First-principles data

According to r²SCAN+SOC, B2 HgNd has a calculated band gap of 0.00 eV.

According to TASK, hafnium indium nitride (HfInN2) (P4/mmm) (1/1 superlattice) has a calculated band gap of 0.00 eV.

At the AM05 level, Mn2FeGa (P4/mmm) shows a calculated band gap of 0.00 eV.

At the TASK level, lithium lutetium palladium germanide (LiLuPdGe) (F-43m) shows a calculated band gap of 0.60 eV.

According to HSE, CdMgBeSSe2 (Pmn21) (2/2 superlattice) has a calculated band gap of 2.85 eV.

At the r²SCAN level, AlSiP (P3m1) shows a calculated band gap of 1.28 eV.

At the GGA-PBEsol level, cadmium zinc bismuth antimonide (CdZn2BiSb) (P3m1) (3/3 superlattice) shows a calculated band gap of 0.00 eV.

According to r²SCAN+D3(BJ), MoS2 (R-3m) has a calculated band gap of 0.00 eV.

According to PBEsol+D3(BJ), CdSnSe (Cmme) has a calculated band gap of 0.00 eV.

At the HSE level, fluorite-type SnO2 (Fm-3m) shows a calculated band gap of 1.82 eV. In the lab, SnO2 (rutile, P42/mnm) shows a band gap of 3.7 eV (0 K).

According to GGA-PBEsol, calcium magnesium lead phosphide (CaMgPb2P4) (I-4) (1/1 superlattice) has a calculated band gap of 0.50 eV.

According to AM05, rutile TiO2 (P42/mnm) has a calculated band gap of 1.81 eV. In the lab, TiO2 (P42/mnm) shows a band gap of 3.0 eV (rutile, bulk).

At the DD-RSH-CAM level, AuLa2LiO2TeS (Pm) (2/2 superlattice) shows a calculated band gap of 2.45 eV.

At the OFR2 level, CsScO2 (R-3m) shows a calculated band gap of 2.30 eV.

At the r²SCAN level, intermetallic NbCu2 (Fd-3m) shows a calculated band gap of 0.00 eV.

According to M11, copper aluminum gallium oxide (Cu2AlGaO4) (P2/m) (1/1 superlattice) has a calculated band gap of 9.49 eV. Experimentally, CuAl0.5Ga0.5O2 (alloy, R-3m) has a band gap of 2.84 eV (optical absorption).

According to BEEF-vdW, Zr4S5Se2Te (P3m1) has a calculated band gap of 0.00 eV.

At the evGW0@r²SCAN level, CaCdO2 (P4/nmm) (2 + 2 superlattice) shows a calculated band gap of 2.47 eV. Measurements on Cd0.5Ca0.5O (alloy, Fm-3m) find an optical gap of 2.83 eV.

According to HSE12, a 2D sheet of GaTeSiAs (bilayer, 180° twist, Te on top of Si) has a calculated band gap of 1.60 eV.

At the GGA-PBEsol level, fct PtCo shows a calculated band gap of 0.00 eV. As measured, PtCo (phase not stated) has a band gap of 0 eV (metallic, no gap).

At the HSE06+D3(BJ) level, tantalum tungsten sulfide (TaWS4) (R3m) (1/1 superlattice) shows a calculated band gap of 0.00 eV.

At the HISS level, HfTiCN (C2/m) shows a calculated band gap of 0.00 eV.

At the r²SCANh level, WMo3Te2S2Se4 (Pm) (4/4 superlattice) shows a calculated band gap of 1.04 eV.

At the WC level, intermetallic Ta2NbMo3 (R-3m) shows a calculated band gap of 0.00 eV.

According to r²SCAN, BiNiRhSrSb (Pma2) (2/2 superlattice) has a calculated band gap of 0.00 eV.

At the r²SCAN level, AuCoCaSiGe (Imm2) (3/3 superlattice) shows a calculated band gap of 0.00 eV.

According to GGA-PBEsol, lanthanum yttrium nitride (LaYN2) (P4/nmm) (2/2 superlattice) has a calculated band gap of 0.00 eV.

At the HSE06+D3(BJ) level, a 2D sheet of nickel tin telluride (Ni2SnTe2) (2L, parallel orientation, Te eclipsing Te) shows a calculated band gap of 0.00 eV.

At the HSE06+D3(BJ) level, ZrHfSSe3 (Pm) shows a calculated band gap of 1.18 eV.

At the r²SCAN+rVV10 level, intermetallic W2IrCo (P4/mmm) shows a calculated band gap of 0.00 eV.

According to GGA-PBEsol, intermetallic Ta3Nb3Pt2 (R32) (1/1 superlattice) has a calculated band gap of 0.00 eV.

At the HSE level, cadmium cyanamide (R-3m) shows a calculated band gap of 3.61 eV.